DFT results

Within HSEsol, the (100) surface of CuSbTe in Pnma, orthorhombic (12.8 Å film) is found to have a theoretical min. direct gap of 0.726 eV. Ge incorporated on the Ga sublattice (site 3 of 3) in Ga₃In₅Sb₈ in P1, triclinic (1 in 6) was studied in DFT-LDA, where its theoretical energy gap between occupied and unoccupied states equals 0.000 eV. Within r2SCAN meta-GGA, a neutral Sb-on-Na antisite in Na₂CsSbSe₄ in I4̄2m, tetragonal (32-atom cell, from the pure elements) is found to have a defect formation enthalpy ΔHf of 3.4 eV. SnZnRhIr in F4̄3m, cubic was studied in HSE06 hybrid DFT (remark: doubtful: it includes the strain energy of another functional's geometry), where its heat of formation equals -0.5 eV atom⁻¹. Within BLYP, Si incorporated on the Ga sublattice in Ga₃IrY₂ in P6₃/mmc, hexagonal (1 in 18) is found to have a N(E) within ~0.4 eV of EF of 0.615 states/eV per atom. Within HSE06 hybrid DFT, ScYO₂ in R3̄m, rhombohedral (remark: doubtful: it includes the strain energy of another functional's geometry) is found to have a heat of formation of -3.1 eV atom⁻¹. Hf incorporated on the Zr sublattice (next to 2 N and 2 O) in Zr₈N₃O₂ in C2/m, monoclinic (1 in 16) was studied in WC (remark: doubtful: it includes the strain energy of another functional's geometry), where its substitutional energy equals 0.1 eV. Within r2SCAN meta-GGA, Ru incorporated on the Nb sublattice in scheelite NbLaO₄ (1 in 8) is found to have a substitutional energy of 8.0 eV. Within DFT (PBEsol), PdPt₂Ir₃ in P1̄, triclinic is found to have a N(E) within ~0.4 eV of EF of 1.236 states/eV per atom. Within r2SCAN meta-GGA, HgCuSeBr in Pmma, orthorhombic is found to have a lattice parameter a of 10.03 Å, a unit cell dimension b of 4.283 Å and a c lattice constant of 9.748 Å. Experimentally, it has a = 10.201, b = 4.312, c = 9.256 Å (diffraction, on the paper's own axes). purple plague (AuAl2) in Fm-3m was studied in HSE06 hybrid DFT, where its N(E) within ~0.4 eV of EF equals 0.251 states/eV per atom. Within r²SCANh, InGaAl2P4 in I-42m is found to have a theoretical widest gap in the density of states around EF of 2.427 eV and a theoretical energy gap between occupied and unoccupied states of 2.427 eV. TcCs₂Br₄I₂ in I4/mmm, tetragonal was studied in r²SCAN+SOC (remark: doubtful: it includes the strain energy of another functional's geometry), where its heat of formation equals -1.2 eV atom⁻¹. Within r2SCAN meta-GGA, the (110) surface of Zn₂Mg₃Sr₄ in C2/m, monoclinic (17.0 Å film) is found to have an E_surf of 0.7 J/m². A neutral Ni vacancy (next to 4 Fe and 8 Ni) in FeNi6Ge in P4/mmm (32-atom cell, from the pure elements) was studied in BEEF-vdW (remark: doubtful: it includes the strain energy of another functional's geometry), where its defect formation enthalpy ΔHf equals 1.6 eV. Within HSEsol, InAu2SbBi2 in Cm is found to have a N(E) within ~0.4 eV of EF of 0.332 states/eV per atom. Within rVV10, Se substituting for S (4-fold site) in BiSbOS2 in Cmme (1 in 12) is found to have a substitutional energy of 0.3 eV. A neutral Ca vacancy (14-fold site) in Ga₃Ni₂Ca₃ in P1̄, triclinic (32-atom cell) was studied in DFT (PBEsol), where its N(E) within ~0.4 eV of EF equals 0.570 states/eV per atom. NiCaCN in P4/nmm, tetragonal was studied in MACE-MPA-0 (machine-learned potential), where its incompressibility equals 128 GPa. Mo substituting for V in V2WB6 in P6/mmm (1 in 6) was studied in r2SCAN meta-GGA, where its substitutional energy equals 1.6 eV. A neutral Cd-on-Te antisite (next to 3 Cd and 3 Pb) in CdPb₃Te₄ in R3̄m, rhombohedral (32-atom cell) was studied in HSE06 hybrid DFT, where its theoretical widest gap in the density of states around EF equals 0.577 eV and its theoretical energy gap between occupied and unoccupied states equals 0.000 eV. A (0001) film of Ru2Co5 (about 14 Å thick ({111} on the underlying cubic axes), with Fe for the outermost Ru) was studied in r2SCAN meta-GGA, where its magnetization M equals 2.1 μB per atom. Within LAK, Ga₂MgSe₄ in P4̄2m, tetragonal is found to have a mean atomic volume of 26 A^3/atom. Cr incorporated on the Mn sublattice (next to 4 Al and 8 Mn) in AlFeMn₂ in P4mm, tetragonal (1 in 16) was studied in r2SCAN meta-GGA (remark: doubtful), where its lattice parameter a equals 2.695 Å, its c lattice constant equals 7.164 Å, its mean distance between the dopant and its 12 nearest neighbours equals 2.655 Å and its change in average atomic volume equals 0.826 %. Within MS-B86bl, Ru substituting for Si in orthorhombic SiS2 in Ibam (1 in 16) is found to have a net spin magnetic moment per cell of 2 μB and a maximum site-projected spin moment of 1.145 μB. Al₃CuRu₂ in P4/mmm, tetragonal was studied in DFT (PBEsol), where its lattice parameter a equals 3.031 Å and its c lattice constant equals 8.567 Å. Within r2SCAN meta-GGA, LaIrAl2 in Cmcm is found to have a heat of formation of -0.9 eV atom⁻¹. TaYN₂ in P6₃/mmc, hexagonal was studied in DFT (PBEsol), where its lowest zone-centre optic mode frequency (negative when imaginary) equals 99.04 cm⁻¹. Hf incorporated on the Sr sublattice in RhSrBaGe in R3m, rhombohedral (1 in 7) was studied in r²SCAN+SOC (remark: doubtful: it includes the strain energy of another functional's geometry), where its substitutional energy equals 0.7 eV. Sb incorporated on the Se sublattice in wurtzite MgSe (1 in 24) was studied in r2SCAN meta-GGA, where its lattice parameter a equals 4.254 Å, its c lattice constant equals 6.796 Å, its mean distance between the dopant and its 4 nearest neighbours equals 2.794 Å and its change in average atomic volume equals 1.265 %. Within r2SCAN meta-GGA, Zr substituting for Sn in NiAs-type PtSn in P63/mmc (1 in 16) is found to have a lattice parameter a of 4.144 Å, a c lattice constant of 5.471 Å, a mean distance between the dopant and its 6 nearest neighbours of 2.761 Å and a change in average atomic volume of 0.240 %. W incorporated on the Co sublattice in CoPdO₂ delafossite (25% W) was studied in r2SCAN meta-GGA, where its lattice parameter a equals 2.882 Å, its c lattice constant equals 18.28 Å, its mean distance between the dopant and its 6 nearest neighbours equals 1.979 Å and its change in average atomic volume equals 7.105 %.